DFT results

cobaltite (cobalt arsenide sulfide), holes | r²SCAN + spin-orbit coupling (remark: The undoped crystal's own electrons and holes change the coefficient by 10 μV/K or more up to 10¹⁸ per cm³ at 900 K, and the second set's often at heavier doping and lower temperature too. Those values hang on the gap, and on giving electrons and holes the same relaxation time. r2SCAN usually makes a gap too narrow. HSE06 gives these bands a gap of 1.73 eV) | 600 K Seebeck coefficient when doped to 1e+18 carriers per cubic centimeter 730 uV/K | 600 K Seebeck coefficient when doped to 1e+19 carriers per cubic centimeter 531 uV/K | 600 K Seebeck coefficient when doped to 1e+20 carriers per cubic centimeter 335 uV/K | 600 K Seebeck coefficient when doped to 1e+21 carriers per cubic centimeter 153 uV/K
BaSn₄P₆O₂₄ (R3̄) | r2SCAN | ε_inf 2.77 | ε_ionic 4.32 | real part of the refractive index 1.67 | refractive index anisotropy (Δn) 0.024 | sub-bandgap reflectance 0.062 | αe 42.1 Å³ per formula unit
montroydite (mercury monoxide) | r²SCAN + spin-orbit coupling | Sa (undoped, 900 K) -449 uV/K | b-axis Seebeck coefficient αb (undoped, T = 900 K) 570 uV/K | undoped c-axis Seebeck coefficient at 900 K -736 uV/K
Al₃GaO₆ (R3̄) | r2SCAN | thermal expansion coefficient along the a axis at 300 K 5.6 ppm/°C | b-axis CTE at 300 K 5.6 ppm/°C | linear thermal expansion coefficient along the c axis at 300 K 6.6 ppm/°C
IrS₄ (P2₁/c), at T = 300 K | r²SCAN+rVV10 | median vg (heat carriers, highest-κ direction) 2.8 km/s | median phonon lifetime (heat-carrying modes, κ_max direction) 30 ps
dicalcium aluminosilicate (Ca₂Al₂SiO₇) (P2₁) | HSE06 | ε_inf 2.74 | real part of the refractive index 1.66 | refractive index anisotropy (Δn) 0.010 | sub-bandgap reflectance 0.061 | αe 13.1 Å³ per formula unit; vs measured: Ca2Al2SiO7 (gehlenite, P-421m): refractive index = 1.669 (at 589 nm), size of the birefringence = 0.011 (at 589 nm, approximate value)
MgAgAs-type PtErSb, at T = 600 K | r2SCAN | 50% thermal conductivity accumulation frequency at 100 nm grain size 65 cm-1 | 90% thermal conductivity accumulation frequency at 100 nm grain size 132 cm-1
BaTm2S4 (Pnma) | r²SCAN+rVV10 (remark: 4f levels left out) | energy above the convex hull 0.0 meV per atom | crystallographic density Dx 5.82 g/cc; vs measured: density = 5.75 g/cm³ (CaFe2O4 type, X-ray density)
calcium dihydrogen pyrophosphate (CaH₂P₂O₇) (C2/c), electrons | r²SCAN + spin-orbit coupling | 600 K Seebeck coefficient when doped to 1e+18 carriers per cubic centimeter -502 uV/K | 600 K Seebeck coefficient when doped to 1e+19 carriers per cubic centimeter -306 uV/K | 600 K Seebeck coefficient when doped to 1e+20 carriers per cubic centimeter -130 uV/K
AuTeI (P2₁/c) | HSE06 + spin-orbit coupling | undoped conductivity σ divided by scattering time τ at 600 K 0.00019 ×10¹⁸ per Ω m s | undoped conductivity σ divided by scattering time τ at 900 K 0.012 ×10¹⁸ per Ω m s
C14 Laves phase Re₂Ho | r2SCAN | Ho-projected mean phonon frequency 124 cm-1 | Re-projected mean phonon frequency 129 cm-1
hardystonite (ZnCa₂Si₂O₇) | r2SCAN | atomic volume 12.7 A^3/atom; vs measured: volume = 12.80 Å³/atom (diffraction)
BiS2 (P21), electrons | r²SCAN + spin-orbit coupling (remark: The undoped crystal's own electrons and holes change the coefficient by 10 μV/K or more up to 10¹⁹ per cm³ at 900 K, and the second set's often at heavier doping and lower temperature too. Those values hang on the gap, and on giving electrons and holes the same relaxation time. r2SCAN usually makes a gap too narrow. HSE06 gives these bands a gap of 0.96 eV) | 900 K Seebeck coefficient when doped to 1e+18 carriers per cubic centimeter -247 uV/K | 900 K Seebeck coefficient when doped to 1e+19 carriers per cubic centimeter -369 uV/K | 900 K Seebeck coefficient when doped to 1e+20 carriers per cubic centimeter -219 uV/K | 900 K Seebeck coefficient when doped to 1e+21 carriers per cubic centimeter -96 uV/K
X2-erbium oxyorthosilicate (C2/c), at T = 600 K | r2SCAN | cubic anharmonic force as a percentage of the harmonic force at classical thermal displacements 19 | percent of heat-carrying phonon scattering due to four-phonon processes 14 | tunnelling contribution as a percentage of thermal conductivity 27
LiOH·H₂O (C2/m) | r²SCAN+rVV10 | atomic volume 7.3 A^3/atom; vs measured: volume = 7.59 Å³/atom (diffraction)
GeSiO₄ (P3₁21), at T = 300 K | r2SCAN | cubic anharmonic force as a percentage of the harmonic force at classical thermal displacements 14 | percent of heat-carrying phonon scattering due to four-phonon processes 25 | tunnelling contribution as a percentage of thermal conductivity 6
Mo₂Y₅O₁₂ (Pmn2₁) | r²SCAN+U and HSE06 | ε(0) 15.6
Sn5Se4 (P21/c) | r²SCAN+rVV10 | vib. free energy (50 K) 18 meV per atom | vib. free energy (100 K) 10 meV per atom | vib. free energy (200 K) -21 meV per atom | vib. free energy (298 K) -64 meV per atom | vib. free energy (600 K) -238 meV per atom | vib. free energy (1000 K) -529 meV per atom
CoGeF₆ (R3̄) | r²SCAN+U and HSE06 | ε(0) 5.2
Zn₂P₂S₇ (C2) | r2SCAN (remark: signs depend on the cell's orientation) | piezo coefficient d14 3.5 pC/N | piezo coefficient d16 -5.7 pC/N | piezo coefficient d21 0.0 pC/N | piezo coefficient d22 1.2 pC/N | piezo coefficient d23 1.2 pC/N | piezo coefficient d25 -1.9 pC/N
Zr3TiO8 (I-42m) | HSE06 | ε_inf 4.80 | real part of the refractive index 2.19 | refractive index anisotropy (Δn) 0.119 | sub-bandgap reflectance 0.139 | αe 17.7 Å³ per formula unit
EuNaAsS₄ (Ama2) | r2SCAN | average phonon frequency 186 cm-1 | ΘD from the first moment of the phonon DOS 356 K | max. phononic bandgap width 46 cm-1 | zero-point energy 34.5 meV per atom | heat capacity per unit mass at constant volume and 298 K 0.424 J g⁻¹ K⁻¹
Sr4PbI4 (C2/m) | r²SCAN+rVV10 | mean force-constant self-term for Sr 56 N/m | mean force-constant self-term for Pb 88 N/m | mean force-constant self-term for I 32 N/m
Al₅Ba₄ (P6₃/mmc) | r2SCAN | mean linear CTE at 300 K 17.0 ppm/°C | αL (full QHA, 300 K) 18.4 ppm/°C | thermodynamic Gruneisen parameter (300 K) 1.18 | (∂P/∂T)_V at 300 K 1.5 MPa/K | relative volume increase due to zero-point motion 0.52 % of volume | 300 K volume 32.62 A^3/atom